Simulation summary

formula, space group, system, functional, remark, result, measured
Pb4Mg4S7Se, Cm, +1% biaxial strain in the (100) plane, PBEsol, -, m_e* 0.54 m₀, -
GeSb2Te4, -, sheet, HSE06, "doubtful: the step to a band edge, which was taken from another method's bands, may not hold here", calculated band-gap energy 0.58 eV, -
HfZrN, Pm, -0.75% equibiaxial strain in (001), r2SCAN, -, distance from hafnium to the furthest atom in its first coordination sphere 2.245 Å; lattice strain perpendicular to the (001) planes -0.743 %, -
SrPd2AsP, I4mm, -, r2SCAN, -, E_form -0.87 eV per atom, -
NbW3S2Se6, P3m1, +3.6% biaxial strain in the (0001) plane, r²SCAN+D3(BJ), -, lattice strain perpendicular to the (0001) planes -1.262 %, -
Ba2TiTaO6, P4/mmm, +1.12% [100]/[001] shear strain, r2SCAN, -, DOS within ~0.2 eV of E_F 0.233 states/eV per atom; E_strain 0.551 meV atom⁻¹; shear stress 1.198 GPa, -
Li4SrSe2I2, P4/mmm, uniaxially strained by -2% along [110], HSEsol, -, calculated band-gap energy 2.93 eV, -
antifluorite potassium telluride, -, +1% equibiaxial strain in (110), PBE, -, calculated density 2.414 g/cm^3; mean nearest-neighbour (NN) spacing 3.569 Å; shortest Te–neighbor distance in the first coordination shell 3.569 Å; distance from tellurium to the furthest atom in its first coordination sphere 3.596 Å; lattice strain perpendicular to the (110) planes -0.783 %, "unstrained K2Te (fluorite, Fm-3m): density = 2.51 g/cm³ (X-ray)"
Ga4P2AsSb, Pmm2, -, LDA, doubtful: it includes the strain energy of another functional's geometry, E_form -0.27 eV per atom, -
wurtzite AlAs, P63mc, -, PBE, -, static k value 11.5, "AlAs (zincblende, F-43m): static permittivity = 10.1 (298 K)"
Zr2NbN3, I4/mmm, -, PBE, -, DOS within ~0.2 eV of E_F 0.404 states/eV per atom, -
molybdenum diselenide (MoSe2), -, 2D sheet, rev-vdW-DF2, -, ionization energy 5.44 eV, -
BScN2, P-4m2, -, SCAN, -, E_form -0.87 eV per atom, -
In2Al2As3P, Pm, -, HSE06@PBE, -, calculated band-gap energy 1.41 eV, -
CdHg5Te6, C2, +3% biaxial strain in the (001) plane, HSE06@PBE, -, calculated band-gap energy 1.15 eV, -
ZrAg3B2, P6/mmm, -, PBEsol, -, calculated band-gap energy 0.00 eV, -
GaAlB2P4, Pmm2, -, LDA, -, V/N 18.3 Å^3/atom, -
bcc elemental silver, -, -, PBE, -, calculated density 9.991 g/cm^3; mean nearest-neighbour (NN) spacing 2.856 Å; a-axis lattice constant 3.298 Å; min. NN distance for Ag 2.856 Å, "Ag (phase not stated): density = 10.5 g/cm³ (293 K, cubic)"
tellurium-I, -, -, PBEsol, doubtful, stiffness matrix element C44 49.70 GPa; ν (Hill average) 0.232; polycrystalline longitudinal sound velocity 3.299 km s⁻¹; S-wave velocity of the polycrystalline material 1.949 km s⁻¹; Debye temperature derived from elastic moduli 203.1 K, "C44 = 31.3 GPa (single crystal, 295 K, sound velocity), Poisson's ratio = 0.33 (hexagonal), longitudinal speed of sound = 2610 m/s, transverse speed of sound = 1.41 km/s (polycrystal, 98% dense, ultrasonic pulse-echo), Debye temperature = 153 K (low-temperature value)"
Co3P2O9, I4cm, -, PBE+U, -, magnetic moment 0.21 μ_B/atom, -
HfZrN2, P-3m1, -, PBE, doubtful, DOS within ~0.2 eV of E_F 0.297 states/eV per atom, -
InGa3N4, Cm, +1% biaxial strain in the (100) plane, GLLB-SC, -, calculated band-gap energy 1.70 eV, "InGa3N4 (alloy, P63mc): band gap = 2.55 eV (film, 105 nm, 295 K, optical transmission)"
Fe2Pt3Co3, P4mm, "ε_biax = +2.4% in the (001) plane, all other strains zero", PBEsol, -, "DOS within ~0.2 eV of E_F 0.872 states/eV per atom; spin polarization P close to the Fermi level -47.82 %; largest on-site spin moment 2.961 μB; average in-plane normal stress (+ tensile, − compressive) 11.26 GPa", -
ScCdInO4, R3m, -, PBE, -, E_form -2.05 eV per atom, -
Ba2ZrHfO6, P4/mmm, -, r2SCAN, -, V/N 14.7 Å^3/atom, -
TiMoNb3Ru5, Pm, +2% uniaxial strain along [100], MACE-MPA-0 (machine-learned potential), -, "E_strain 2.957 meV atom⁻¹; σ (uniaxial, tension positive) 2.836 GPa", -
TaMo3S7Te, Cm, -1% equibiaxial strain in (100), r²SCAN+D3(BJ), -, V/N 18.9 Å^3/atom, -
hcp ruthenium metal, P63/mmc, at a pressure of 4 GPa, MACE-MPA-0 (machine-learned potential), -, Voigt–Reuss–Hill shear modulus 222.6 GPa; isotropic Young's modulus in the Voigt–Reuss–Hill (VRH) scheme 558.2 GPa; stiffness matrix element C11 706.3 GPa; stiffness matrix element C12 214.2 GPa; stiffness matrix element C13 216.7 GPa; stiffness matrix element C33 692.1 GPa, "Ru (P63/mmc) at ambient pressure: shear modulus = 172.7 GPa, Young's modulus = 430 GPa; Ru (hcp, P63/mmc) at ambient pressure: C11 = 562.6 GPa (single crystal, 298 K), C13 = 167.9 GPa (single crystal, 173 K); Ru (hexagonal, P63/mmc) at ambient pressure: C12 = 187.4 GPa (single crystal, 293 K, ultrasonic), C33 = 640.5 GPa (single crystal, 293 K, ultrasonic)"
NBT (NaBiTi2O6), R3, -, PBEsol, -, static k value 74.4, "Bi0.5Na0.5TiO3 (alloy, rhombohedral perovskite, R3c): static permittivity = 525 (ceramic, at 1 MHz)"
L12 Ag3In, -, +1% equibiaxial strain in (110), PBEsol, -, "DOS within ~0.2 eV of E_F 0.290 states/eV per atom; mean Fermi speed 12.33 10⁵ m/s; E_strain 1.869 meV atom⁻¹; average in-plane normal stress (+ tensile, − compressive) 1.648 GPa", -
Zr3Ge3N8, R3, "+2% biaxial strain in the (0001) plane, other dimensions held", PET-MAD-S 1.6 (machine-learned potential), -, "E_strain 7.172 meV atom⁻¹; average in-plane normal stress (+ tensile, − compressive) 3.921 GPa", -
chromium(III) oxychloride (CrOCl), -, 2D sheet, PBEsol, -, E_form -1.60 eV per atom, -